Simulation summary

Task: estimate the DFT (PBE) result for Pd4ZnPb (space group P-6m2).
Answer: density of states within about 0.2 eV of the Fermi level 0.396 states/eV per atom

Task: estimate the DFT (PBE) result for Cs2FI (space group R-3m).
Answer: shear modulus (Hill average) 4.27 GPa, Young's modulus (Hill average) 11.46 GPa, elastic constant C11 15.03 GPa, elastic constant C12 11.01 GPa and elastic constant C13 9.08 GPa

Task: estimate the GW (G0W0 from PBE) result for cubic LaAlO₃ (space group Pm3̄m) (+0.8% uniaxial strain along [111]).
Answer: calculated smallest direct gap 4.922 eV
Experimentally, unstrained LaAlO3 (perovskite, R-3c) has a band gap of 5.6 eV.

Q: What does DFT (r2SCAN) give for a nanosheet of AgP₂BiS₆ (remark: doubtful)?
A: The electron affinity is 4.1 eV.

Q: What does PET-MAD-S 1.6 (machine-learned potential) give for Ge₂SbAlTe₅ (space group P3m1) (P3m1 order with 10% unlike pairs) (remark: doubtful: it includes the strain energy of another functional's geometry)?
A: The formation energy is -0.2 eV per atom.

Task: estimate the DFT (PBEsol) result for a nanosheet of WMoS₄ (-0.75% biaxial strain in its plane).
Answer: electron affinity 4.0 eV

Task: estimate the DFT (PBEsol) result for Ga₂AlBN₄ (space group Pm) (-3% biaxial strain in the (001) plane, other dimensions held) (remark: doubtful).
Answer: hole mass (harmonic mean over directions) 0.615 m_e

Task: estimate the DFT-LDA result for Li₂CO₃ (space group C2/m) (remark: doubtful: it includes the strain energy of another functional's geometry).
Answer: formation energy -2.0 eV per atom
As measured, Li2CO3 (C2/c) has a formation enthalpy of -2.1003 eV/atom (298 K).

Task: estimate the r²SCAN+D3(BJ) result for ZnS (space group P6₃mc) (started as P63mc).
Answer: calculated band gap 2.8 eV
When ZnS (sphalerite, F-43m) is measured, the band gap is 3.54 eV (298 K).

Task: estimate the DFT (PBEsol) result for Li4NH (space group I41/a) (+2% biaxial strain in the (100) plane).
Answer: calculated smallest direct gap 2.220 eV

Task: estimate the DFT (PBE) result for HgTe (space group P3221) (+1% biaxial strain in the (0001) plane).
Answer: energy relative to the unstrained cell 0.318 meV/atom and mean in-plane stress, positive in tension 0.141 GPa

Task: estimate the DFT (PBE) result for cubic Mg₂Sn (+3% shear strain between [001] and [110]) (remark: without LO-TO splitting).
Answer: highest zone-center phonon 211 cm⁻¹
Measurements on unstrained Mg2Sn (antifluorite, Fm-3m) find a highest zone-centre phonon of 221 cm⁻¹ (ceramic, 300 K, Raman spectroscopy).